1. Ag2ZnSiS4 [Pc, #7]: DFT-HSE06 calculated minimum direct energy gap 3.07 eV, calculated band gap including spin-orbit coupling 2.95 eV; vs experiment: optical gap = 3.28 eV (at an unstated temperature, by diffuse reflectance spectroscopy)
2. LiTiPt2 [Fm-3m, #225], (331) face: DFT-r2SCAN surface energy 1.54 J m⁻²